Calculated properties

[r2SCAN] GaAlNSb (space group Cc), As substituting for N, 1 in 8: a-axis lattice constant = 7.631 Å, lattice parameter b = 7.607 Å, c = 6.395 Å, avg. dopant–NN distance (4 neighbors) = 2.409 Å, volumetric strain based on volume per atom = 4.948 %
[r2SCAN] Ta4Ga2N (space group Pbam): a-axis lattice constant = 7.206 Å, lattice parameter b = 9.863 Å, c = 3.039 Å, density = 13.49 g cm⁻³, average nearest-neighbor distance = 2.308 Å, shortest interatomic contact = 2.155 Å
[r2SCAN] α-MoB2 (space group P6/mmm), Y substituting for Mo, 1 in 8: a-axis lattice constant = 3.045 Å, c = 3.378 Å, avg. dopant–NN distance (12 neighbors) = 2.486 Å, volumetric strain based on volume per atom = 3.523 %
[r2SCAN] LaBiTe (space group Pnma): a-axis lattice constant = 8.168 Å, lattice parameter b = 4.461 Å, c = 10.98 Å, density = 7.897 g cm⁻³, average nearest-neighbor distance = 3.219 Å, shortest interatomic contact = 3.039 Å
[r2SCAN] TaO (space group Pm-3m): a-axis lattice constant = 4.209 Å, density = 13.16 g cm⁻³, average nearest-neighbor distance = 2.104 Å, shortest interatomic contact = 2.104 Å
[r2SCAN] AuCuIn2Te4 (space group C2): a-axis lattice constant = 8.953 Å, lattice parameter b = 12.68 Å, c = 6.330 Å, density = 6.540 g cm⁻³, average nearest-neighbor distance = 2.665 Å, mean separation ⟨d⟩ between indium and its 4 closest neighbors = 2.830 Å
[r2SCAN] In3PSb2 (space group P3m1): a-axis lattice constant = 4.485 Å, c = 22.02 Å
[r2SCAN] LiMnO4 (space group Cmcm): a-axis lattice constant = 5.465 Å, lattice parameter b = 8.281 Å, c = 6.301 Å; vs expt.: a = 5.514, b = 8.398, c = 6.359 Å (diffraction, on the paper's own axes)
[r2SCAN] ScInAl (space group P-6m2): a-axis lattice constant = 4.653 Å, c = 3.253 Å
[PBEsol] Hf3NbMn8 (space group P3m1), Ti substituting for Hf (next to 1 Hf, 12 Mn and 3 Nb), 1 in 9: a-axis lattice constant = 4.799 Å, c = 7.945 Å, avg. dopant–NN distance (16 neighbors) = 2.821 Å, volumetric strain based on volume per atom = -0.946 %
[r2SCAN] L12 Pt3In, Pb_In center, dopant: Pb, 12.5%: a-axis lattice constant = 4.024 Å, avg. dopant–NN distance (12 neighbors) = 2.881 Å, volumetric strain based on volume per atom = 0.768 %
[r2SCAN] ordered Nb2In0.5Ga0.5B (space group P-6m2), Ge_In center, 1 of 4 replaced: a-axis lattice constant = 3.217 Å, c = 13.95 Å, avg. dopant–NN distance (12 neighbors) = 3.087 Å, volumetric strain based on volume per atom = -1.368 %